First-principles data

formula  symmetry  case  expt.  method  remark  IP [eV]
chalcopyrite CuGaTe2  I-42d  (110) surface, ending in CuGaTe2 over CuGaTe2, from the bulk band edges  -  HSE06  -  5.14
cubic Pb2MgWO6(210) surface  -  half a plane of Pb2O2 termination above MgWO4, from the bulk band edges  -  r²SCAN  -  6.12
hexagonal antiperovskite Ba3SbN  P63/mmc  (10-10) surface, ending in Sb over Ba, from the bulk band edges  -  r2SCAN+rVV10  -  3.27
monoclinic BaMo2TeO9(001) surface  -  O termination above Te, from the bulk band edges  -  HSE06  -  8.78
orthorhombic Cr2SnTeO8(100) surface  Cmmm  2 O termination above Cr2SnTeO4, from the bulk band edges  -  r2SCAN+U  -  6.27
monoclinic Ta3O6N(010) surface  Cm  Ta3O6N termination above Ta3O6N, from the bulk band edges  -  r²SCAN  -  7.01
Ag2CdSnSe3S  Cm  (111) surface, ending in Ag over Se, from the bulk band edges  -  r2SCAN+rVV10  -  5.53
monoclinic Sn2OF5(100) surface  C2/m  F termination above F and F, from the bulk band edges  -  r²SCAN  -  8.55
half-Heusler TmNiBi(110) surface  -  TmNiBi termination above TmNiBi, from the bulk band edges  -  r²SCAN  4f levels left out  3.65
trigonal BaMg2Bi2(0001) surface  P-3m1  half a plane of Ba termination above Bi, from the bulk band edges  -  HSE06  The ionisation energy lies outside the usual range, so it may be wrong  1.76
orthorhombic HgO(010) surface  -  HgO termination above HgO, from the bulk band edges  -  HSE06  -  6.31
orthorhombic BaZn2(BO3)2(001) surface  P212121  half a plane of O termination above Ba, B, O, Zn, 3 O, Zn, BO, BO, Zn, 3 O, Zn, O, B, Ba, 2 O and Ba, from the bulk band edges  -  HSE06  -  6.49
orthorhombic C8H6Br2CdN4(001) surface  Cmcm  Br termination above CdC8N4H6, from the bulk band edges  -  r2SCAN+rVV10  -  7.37
orthorhombic CdGeAsP(110) surface  I212121  As termination above CdGe, from the bulk band edges  -  HSE06  -  5.32
UH8C14O6  C2/m  (11-1) surface, ending in H (out of H2C2) over O, H, C, HC2 (out of H2C2) and C, from the bulk band edges  -  HSE06  -  7.14
orthorhombic Ba2VN3(010) surface  Cmce  Ba termination above N, from the bulk band edges  -  r²SCAN  -  2.03
Cd3Se2S  Cc  (010) surface, ending in Cd2SeS over Cd2SeS, from the bulk band edges  -  HSE06  -  6.40
AlMo4S8  F-43m  (111) surface, ending in Mo over 3 S, from the bulk band edges  -  HSE06  -  3.76
monoclinic AgHgPS4(10-1) surface  Pc  S termination above AgHgP, from the bulk band edges  -  r²SCAN  -  6.47
cubic InAl3P4(110) surface  P-43m  P termination above 2 Al, from the bulk band edges  -  r²SCAN  -  5.89
marcasite-type RuSb2(110) surface  Pnnm  Sb termination above Sb and 2 Ru, from the bulk band edges  -  r²SCAN  -  4.61
BaVN2  Cmce  (021) surface, ending in Ba over N, from the bulk band edges  -  HSE06  -  2.71
hexagonal LaF3(10-11) surface  P63/mmc  F termination above 2 F, from the bulk band edges  LaF3 (P-3c1): ionisation energy = 11.7 eV (film, ultraviolet photoemission threshold)  r²SCAN  -  8.65
Zn2(BO3)(OH)  P21  (10-1) surface, ending in OH over Zn, from the bulk band edges  -  r²SCAN  -  5.65